VTaC2 [R-3m, #166] was studied in rev-vdW-DF2, where its density of states N(E) averaged over approximately EF ± 0.2 eV equals 0.386 states/eV per atom and its mean Fermi velocity ⟨vF⟩ equals 5.089 10⁵ m/s. YNbO4 [P21] was studied in optB86b-vdW, where its calculated minimum direct band gap equals 2.872 eV. Measurements on YNbO4 (C2/c) find a band gap of 4.1 eV (powder, absorption edge and luminescence excitation). AlB3P4 [C2/m, #12] was studied in optB88-vdW, where its calculated band gap equals 0.00 eV. NbVN2 [P-6, #174] was studied in PET-MAD-S 1.6 (machine-learned potential), where its GH equals 183.5 GPa, its polycrystalline Young's modulus (Hill) equals 455.5 GPa, its elastic modulus C11 equals 525.5 GPa, its elastic modulus C12 equals 205.9 GPa, its elastic modulus C13 equals 135.8 GPa and its elastic modulus C33 equals 635.5 GPa. Within PBEsol, a neutral missing N atom (next to 2 Al and 2 B) in GaAl2B3N6 [Cm, #8] (36-atom cell, μi = μi(pure element)) is found to have a formation energy E_f of 4.10 eV. Within PBE, a (11-20) film of MoN (about 9 Å thick) is found to have a cell parameter a of 2.852 angstrom, a unit-cell edge length b of 4.977 angstrom, a mean nearest-neighbor separation of 2.123 angstrom and a vertical height h between the lowest and highest atoms of 7.052 angstrom. Within HSE06@PBE, the (001) surface plane of tritantalum pentanitride (Ta3N5) [Cmcm, #63] (10.2 Å slab) is found to have a valence band maximum below the vacuum level of 5.38 eV. Measurements on Ta3N5 (orthorhombic, Cmcm) find an ionisation energy of 6.2 eV (nanostructure, UPS). A neutral missing Sb atom (next to 4 In) in In4Al2As3Sb3 [P1, #1] (24-atom cell, μi = μi(pure element)) was studied in PBEsol+D3(BJ) (remark: doubtful: it includes the strain energy of another functional's geometry), where its formation energy E_f equals 2.16 eV. Within EAM (force field), PdNi [Pmmn, #59] (remark: without LO-TO splitting) is found to have a highest phonon wavenumber at q = 0 (without LO–TO splitting) of 254 cm^-1. A Cd dopant on a Li site (site 1 of 2) in Li4NaF5 [I4/mmm, #139] (site fraction 1/20) was studied in MACE-MPA-0+D3(BJ) (machine-learned potential), where its substitution energy equals 3.32 eV. The (010) surface of CaMgF4 [Cmmm] (14.3 Å film) was studied in PBE, where its mean nearest-neighbor separation equals 2.072 angstrom, its geometric slab thickness excluding atomic radii equals 13.37 angstrom and its separation of the closest pair of atoms equals 1.971 angstrom. The (11-20) surface plane of 3R-silver indium oxide (8.2 Å slab) was studied in HSEsol, where its calculated band gap equals 1.66 eV. In the lab, bulk AgInO2 (α, delafossite, R-3m) shows a band gap of 1.92 eV. Within r2SCAN, the (010) surface plane of Ni2GeSi [P21/m, #11] (3.4 Å slab) (remark: doubtful: it includes the strain energy of another functional's geometry) is found to have a γ_surf of 1.56 J/m2. Within revPBE, LHO pyrochlore (remark: doubtful) is found to have a hole effective mass (harmonic mean over directions) of 0.760 m_e. Within LDA, Co3NiB2 [Cmmm, #65] is found to have a density of states N(E) averaged over approximately EF ± 0.4 eV of 1.060 states/eV per atom, a spin polarization P close to the Fermi level of -34.72 % and a highest spin magnetic moment among all atomic sites of 0.776 μ_B. The (11-20) surface plane of wurtzite gallium monoarsenide [P63mc, #186] (4.0 Å slab) was studied in HSE06@PBE, where its calculated band gap equals 2.41 eV. Measurements on bulk GaAs (zincblende, F-43m) find a band gap of 1.4 eV.